{"compound": "Mg₄SeTe₃", "space_group": "No. 121", "system": "under biaxial strain of +1.6% in the (001) plane", "method": "r2SCAN", "lattice parameter a [Å]": 6.440, "c-axis length [Å]": 12.37, "mass density [g/cm³]": 3.620, "mean nearest-neighbor separation [Å]": 2.683, "shortest Mg–neighbor distance in the first coordination shell [Å]": 2.612, "longest Mg–neighbour distance in the first coordination sphere [Å]": 2.816}
{"compound": "CdZnPbO4", "space_group": "Imma", "method": "r2SCAN", "mean atomic volume [Å³ per atom]": 13.5}
{"compound": "AlCuSe₂", "space_group": "No. 84", "method": "PBEsol", "remark": "without LO-TO splitting", "maximum zone-center phonon frequency (no LO-TO splitting) [cm-1]": 426}
{"compound": "TaLaBa₂O₆", "space_group": "No. 148", "system": "under biaxial strain of -1.2% in the (101̄0) plane", "method": "r2SCAN", "remark": "without LO-TO splitting", "maximum zone-center phonon frequency (no LO-TO splitting) [cm-1]": 790}
{"compound": "CrGeF₆", "space_group": "No. 148", "method": "PBEsol", "lowest zone-center optical phonon frequency (negative if imaginary) [cm-1]": 68.45}
{"compound": "PdRb₂F₂I₂", "space_group": "No. 25", "method": "PBEsol", "remark": "without LO-TO splitting", "maximum zone-center phonon frequency (no LO-TO splitting) [cm-1]": 387}
{"compound": "monoclinic Cu₂GeS₃", "space_group": "No. 9", "system": "+1.6% strain applied along the [001] axis", "expt.": "Cu2GeS3 (Cc): a = 6.44, b = 11.32, c = 6.43 Å (on the paper's own axes); unstrained Cu2GeS3 (Cc): density = 4.36 g/cm³", "method": "r2SCAN", "lattice parameter a [Å]": 6.432, "b-axis lattice constant [Å]": 11.14, "c-axis length [Å]": 6.547, "mass density [g/cm³]": 4.452, "mean nearest-neighbor separation [Å]": 2.251, "shortest Cu–neighbor distance in the first coordination shell [Å]": 2.281}
{"compound": "BiSrBO₄", "space_group": "No. 12", "method": "r2SCAN", "remark": "doubtful: two programs disagree under PBEsol", "lattice parameter a [Å]": 12.81}
{"compound": "MnZnTe2", "space_group": "P-4m2", "method": "r2SCAN", "net magnetization [μ_B/atom]": 0.00}
{"compound": "Ga7P2As3Sb2", "space_group": "R3m", "system": "on the lattice of In7P2As3Sb2", "method": "PET-MAD-S 1.6 (machine-learned potential)", "remark": "without LO-TO splitting", "maximum zone-center phonon frequency (no LO-TO splitting) [cm-1]": 296}
{"compound": "Al₂In₃PSb₄", "space_group": "No. 160", "method": "r2SCAN", "theoretical band gap [eV]": 0.00}
{"compound": "Ce₂TeH₄", "space_group": "No. 166", "method": "mBEEF", "mean atomic volume [Å³ per atom]": 15.8}
{"compound": "Pb₂GeSn", "space_group": "No. 166", "method": "PET-OMat-S (machine-learned potential)", "lowest zone-center optical phonon frequency (negative if imaginary) [cm-1]": 10.64}
{"compound": "MoZrCN", "space_group": "No. 157", "method": "r2SCAN", "room-temperature resistivity [μΩ·cm]": 142.4}
{"compound": "SnGa₄O₈", "space_group": "No. 12", "method": "PBEsol+D3(BJ)", "remark": "doubtful: it includes the strain energy of another functional's geometry", "ΔHf [eV per atom]": -1.96}
{"compound": "PtAlO2", "space_group": "R-3m", "method": "rVV10", "remark": "without LO-TO splitting", "maximum zone-center phonon frequency (no LO-TO splitting) [cm-1]": 743}